MnP-type FeP (space group Pnma); PBE; volume 11.5 Å³ per atom; vs experimental value: volume = 11.80 Å³/atom (diffraction)
MnCuTe₂ (space group P3̄m1), +4.5% shear strain between [11-20] and [0001]; PET-OMat-S (machine-learned potential); energy relative to the unstrained cell 1.690 meV/atom; shear stress 0.558 GPa
CdCoO₂ (space group P4̄m2), -0.5% uniaxial strain along [110]; PBEsol; volume 13.4 Å³ per atom
GeSb₂S₄, two-dimensional (2D) nanosheet; rev-vdW-DF2; mean in-plane Young's modulus of the sheet 83.89 N/m